Within GGA-PBE, a neutral Ge vacancy (next to 4 Pb) in SnPb2CGe2 [P3m1] (24-atom cell) is found to have an average outward displacement of the defect's nearest neighbors of -0.390 Å and a largest atomic shift in the host crystal of 0.462 Å.
the TiCoSi (0 1 0) surface [Pnma, orthorhombic] (film thickness 5.5 Å) was studied in GGA-PBEsol, where its E_vac − E_F equals 4.56 eV.
A neutral Pb vacancy in Pb2SnTiO6 [P4mm] (40-atom cell) was studied in HSE, where its calculated maximum gap around the Fermi energy equals 2.327 eV and its calculated energy separation between the highest filled and lowest empty states equals 1.059 eV.
ordered Cs0.5Rb0.5H [P4/mmm, tetragonal] was studied in PBE+D3, where its enthalpy of mixing ΔH_mix from the Fm-3m end members RbH and CsH equals 11.76 meV/atom.
An atomically thin sheet of CdI2-type hafnium disulfide (1 ML) was studied in LDA, where its cleavage energy E_cl equals 0.20 J m-2.
The (001) surface of rutile CrO2 [P42/mnm] (7.2 Å film) was studied in GGA-PBEsol, where its E_surf equals 1.79 J m-2.
umangite (Cu3Se2) was studied in vdW-DF-C09, where its electronic density of states near the Fermi level (within about 0.2 eV) equals 0.821 states/eV per atom.
Within RPBE, a (10-10) film of Ta2C (about 8 Å thick) is found to have an E_vac − E_F of 3.58 eV.
When TaC (phase not stated) is measured, the mean surface energy is 1.29 J/m² (1373 K). Within SevenNet-0 (machine-learned potential), the rock-salt tantalum carbide (1 1 0) surface [Fm-3m, cubic] (film thickness 15.7 Å) is found to have an E_surf of 2.74 J m-2.
A (1 0 0) slab of lanthanum silver oxysulfide (LaAgOS) [P4/nmm, tetragonal] (film thickness 4.1 Å) was studied in GGA-PBEsol, where its ionisation energy equals 4.69 eV.
Within r²SCAN, neutral copper at an interstitial site in fluorite-type barium chloride (calculated in a cell of 24 atoms) is found to have a calculated maximum gap around the Fermi energy of 1.480 eV and a calculated energy separation between the highest filled and lowest empty states of 0.998 eV.
NiPtSi [P-62m, hexagonal] was studied in r²SCAN (remark: doubtful: it includes the strain energy of another functional's geometry), where its E_f equals -0.57 eV atom⁻¹.
the PdNiGeSi (1 1 0) surface [Pmm2, orthorhombic] (film thickness 7.0 Å) was studied in GGA-PBE, where its E_vac − E_F equals 4.58 eV.
Within LDA, P substituting for Si (site 7 of 13) in Ge3Si13 [Cm] (7.69% P) is found to have a calculated energy separation between the highest filled and lowest empty states of 0.000 eV.
SnPI [Cm, monoclinic] was studied in GGA-PBEsol, where its lattice constant a equals 13.10 Å, its lattice parameter b equals 7.762 Å, its c-axis length equals 9.119 Å, its density equals 5.055 g cm⁻³, its mean nearest-neighbour distance equals 2.696 Å and its conventional unit-cell parameter β equals 128.4 °.
titanium monoboride (TiB) [Pnma, orthorhombic] was studied in GGA-PBEsol, where its electronic density of states near the Fermi level (within about 0.4 eV) equals 0.532 states/eV per atom.
Within LDA, Sr8H8Br7Cl [C2/m, monoclinic] (dopants close together) is found to have a calculated maximum gap around the Fermi energy of 3.759 eV and a calculated energy separation between the highest filled and lowest empty states of 3.759 eV.
A neutral Ge-on-Sn antisite in SnGeO4 [Cmmm] (24-atom cell, from the pure elements) was studied in r²SCAN (remark: doubtful: it includes the strain energy of another functional's geometry), where its ΔE_f equals 0.51 eV.
the ordered Sc0.5In0.5N (1 1 0) surface [P4/mmm, tetragonal] (film thickness 4.6 Å) was studied in GGA-PBE, where its mean nearest-neighbour distance equals 2.200 Å, its film thickness t from the outermost nuclear positions equals 2.398 Å and its shortest nearest-neighbor distance equals 2.101 Å.
Lead on the bismuth site (next to 1 Se and 5 Te) in BiSbSeTe2 [P1, triclinic] (1 of 6 replaced) was studied in LDA (remark: doubtful: it includes the strain energy of another functional's geometry), where its ΔE_sub equals 0.01 eV.
Cd substituting for Al in LaYAlGaO6 [R3] (1 in 4) was studied in GGA-PBE, where its lattice constant a equals 5.533 Å, its c-axis length equals 13.51 Å, its average nearest-neighbor distance at the 6-coordinate dopant site equals 2.199 Å and its change in average atomic volume equals 5.071 %.
Within GGA-PBE, the VMoH (0 1 0) surface [Cm, monoclinic] (film thickness 7.9 Å) is found to have a film thickness t from the outermost nuclear positions of 6.997 Å and a shortest nearest-neighbor distance of 1.752 Å.
Within MACE-MPA-0 (machine-learned potential), ScAl2InO6 [Cm, monoclinic] is found to have a G_H of 56.95 GPa, a Hill Young's modulus E_H of 152.2 GPa, a maximum zone-centre vibrational frequency of the computational cell of 739.5 cm-1, an enthalpy of mixing ΔH_mix from the Cm end members ScAl3O6 and ScIn3O6 of 33.92 meV/atom, a polycrystalline Poisson's ratio ν (Hill average) of 0.336 and a polycrystalline longitudinal elastic wave velocity v_l of 7.139 km/s.
KLaSn2O6 [P4/mmm, tetragonal] was studied in GGA-PBE, where its average volume per atom equals 13.8 A^3/atom.
Within GGA-PBE, the tetragonal tin monophosphide (1 0 0) surface (film thickness 11.5 Å) (remark: doubtful: it includes the strain energy of another functional's geometry) is found to have an E_surf of 0.51 J m-2.
The (110) surface of Li2AgCd [F-43m] (11.4 Å film) was studied in GGA-PBE, where its E_vac − E_F equals 3.71 eV.
the FeB-type lanthanum monosilicide (0 1 0) surface [Pnma, orthorhombic] (film thickness 10.0 Å) was studied in r²SCAN (remark: doubtful: it includes the strain energy of another functional's geometry), where its E_surf equals 0.87 J m-2.
In experiments on Bi2Te3 (R-3m), the ionisation energy is 5.3 eV (photoemission threshold). An atomically thin sheet of bismuth telluride (Bi2Te3) [R-3m, rhombohedral] (3-layer stack) was studied in PBE+D3(BJ), where its ionisation energy equals 4.92 eV.
Within GGA-PBEsol, LaYAl2O6 [R32, rhombohedral] (remark: doubtful: it includes the strain energy of another functional's geometry) is found to have an enthalpy of mixing ΔH_mix from the R-3c end members LaAlO3 and YAlO3 of 15.68 meV/atom.
TaNbW2Si8 [Cmm2, orthorhombic] was studied in GGA-PBEsol (remark: without LO-TO splitting), where its top zone-centre optical mode equals 407 cm-1.
In the lab, bulk Cd0.5Zn0.5Se (alloy, F-43m) shows a band gap of 2.1 eV (experimental value quoted from Adachi's 2009 compilation). Within rev-vdW-DF2, the ordered Cd0.5Zn0.5Se (11-20) surface [P3m1, trigonal] (film thickness 8.3 Å) is found to have a calculated direct band gap of 1.646 eV.
CdHgS2 [R3m] was studied in GGA-PBE, where its average volume per atom equals 26.4 A^3/atom.